Formula & Symmetry & System & Theory & Remark & Result & observed \\
\hline
SiCl2I(ads) → SiClI(ads) + Cl(ads) on Si-terminated IrSi(011) (axes b < a < c) & - & - & harmonic transition-state theory on RPBE//rev-vdW-DF2 & - & log10 of the rate constant of the forward reaction in s⁻¹ at 200 °C 11.3; log10 of the rate constant of the forward reaction in s⁻¹ at 300 °C 11.5; log10 of the rate constant of the forward reaction in s⁻¹ at 400 °C 11.7; log10 of the site-normalized backward rate constant in s⁻¹ at unit coverages, 300 °C 4.1 & - \\
4H-SiC & P63mc & Cl on C's site next to Si on C's site, 4H polytype, charge +1, Cs symmetry & RPBE at r2SCAN's lattice & the structure may be metastable in r2SCAN & mean Si–Si distance (defect Si to 4 neighbours) 2.147 Å & - \\
NH2/NH-terminated β-Si3N4(0001) with 6.0 NH2 nm⁻² and 6.0 NH nm⁻² & - & Hf atom (in C6H23HfN6Ti; bonded to 3 N, and to 4 N of the surface) of the adsorbed product of the step Hf-N-H* + Ti(NMe2)4 → Hf-N-Ti(NMe2)3* + HNMe2 (earlier: HfCl4 binds at N-H and loses Cl as HCl, then NH3 replaces the grafted group's Cl with NH2, releasing HCl (three times)), at a coverage of 0.67/nm² & r2SCAN ΔSCF on r2SCAN+rVV10 geometries & not checked against measurements; the product may have lower forms; less sure for a transition metal in a compound & hafnium 4f7/2 core-electron binding energy shift (ΔCEBE) from Hf bonded to 4 Cl in gaseous HfCl4 -5.18 eV; Hf 4f7/2 BE shift, initial-state part (reference: Hf bonded to 4 Cl in gas-phase HfCl4) -3.85 eV; final-state relaxation contribution to the Hf 4f7/2 chemical shift from hafnium bonded to 4 chlorine atoms in the free HfCl4 molecule -1.33 eV & - \\
reactant complex of the gas-phase ligand exchange Al(CH3)2Cl + AlCl3 → Al(CH3)Cl2 + Al(CH3)Cl2 & - & singlet state & ωB97X-D3(BJ) & - & molar entropy at 298 K and 1 bar referenced to the isolated reactants -173.1 J/(mol K); length of the extra chlorine-aluminum bond connecting the two reaction partners 2.23 Å; MBO(Cl–Al) for the additional bond between reactants 1 and 2 0.76; Hirshfeld charge of the first reactant fragment 0.08 e & - \\
bare (0001) surface of α-Al2O3 & - & C atom (bonded to 2 H, C and Zn, and to Al of the surface; C-C 1.54 Å, C-Zn 2.02 Å, C-surface Al 2.31 Å) of intact adsorbed ZnEt2, at a coverage of 0.73/nm² & r2SCAN ΔSCF on r2SCAN+rVV10 geometries & its lab check passed, but had no case like this; at best metastable, as a reacted form is lower & C 1s core-electron binding energy (CEBE) from the adsorbate-free substrate's vacuum level on a scale anchored to one measured line 290.05 eV & - \\
gaseous AlI2⁻ & - & singlet, anion of: aluminium diiodide & ωB97X-D3(BJ) & - & zero-point energy EZP 0.036 eV & - \\
an isolated pair of neutral Sc and Te atoms & - & lowest electronic state found & scalar-relativistic r2SCAN & - & energy of the HOMO with the atoms 1.2 Å apart -3.85 eV; energy of the HOMO with the atoms 1.3 Å apart -3.17 eV; energy of the HOMO with the atoms 1.4 Å apart -3.59 eV; energy of the HOMO with the atoms 1.5 Å apart -3.19 eV; energy of the HOMO with the atoms 1.6 Å apart -3.99 eV; energy of the HOMO with the atoms 1.8 Å apart -4.01 eV & - \\
gas-phase dissociation Hdmamp → CH3C(CH2)(CH3)OH + NMe2 & - & parent molecule: 1-dimethylamino-2-methyl-2-propanol & PBE0-D3(BJ)//ωB97X-D3(BJ) & not checked against measurements & BDE at 0 K 3.20 eV & - \\
Ta & Im-3m & free-standing 0.63 nm diameter [110] nanowire, 8 atoms per repeat & RPBE on rescaled r2SCAN geometries & this method missed its lab check on elements' work functions & work function 3.63 eV & - \\
LiIrB & Fddd & axes a < b < c & r²SCAN & - & cell parameter a 6.133 Å; length of lattice vector b 9.182 Å; c 10.443 Å & a = 6.116, b = 9.154, c = 10.466 Å (diffraction, on the paper's own axes) \\
K & Fm-3m & r2SCAN structure & r2SCAN + Boltzmann transport with a constant mean free path & this method missed its lab check & nH(295 K) from the magnitude of the mean Hall coefficient 1.30 ×10²² cm⁻³; Hall mobility μH at 295 K per nanometer of mean free path 2.09 cm² V⁻¹ s⁻¹ & - \\
monoclinic GaInO4Zn & P2/m & Zn on the Ga site, ordered cation arrangement, net magnetization 2 μB (q = +1), 1 μB (q = 0), local-minimum rather than ground-state structure for q = +1 & HSE06 & - & mass-weighted structural difference ΔQ = (Σ mi ΔR_i²)^½ between charge states +1 and 0 2.58 amu^½ Å; largest atomic displacement between the +1 and 0 charge states 0.14 Å & - \\